Computed values

1. Ti2ZrPb3O9 [Cmm2], [010]–[100] shear strain: +2.25%: HSEsol calculated band gap 3.48 eV
2. ordered In0.5Ga0.5P [P3m1], +3% [11-20] uniaxial strain: HSE06@PBE calculated band gap 1.20 eV [experiment: unstrained In0.5Ga0.5P (alloy, F-43m): band gap = 1.9 eV (295 K)]
3. ordered MoSe1.5Te0.5 [P3m1], (0001) in-plane biaxial strain of -3%, no out-of-plane cell relaxation: GW (G0W0 from PBE) (remark: doubtful) calculated band gap 0.22 eV [experiment: MoSe1.5Te0.5 (alloy, P63/mmc): optical gap = 1.42 eV (1 layer, photoluminescence peak)]
4. Y4LaN5 [R-3m], under biaxial strain of -1% in the (0001) plane: hybrid DFT (HSE06) calculated band gap 0.92 eV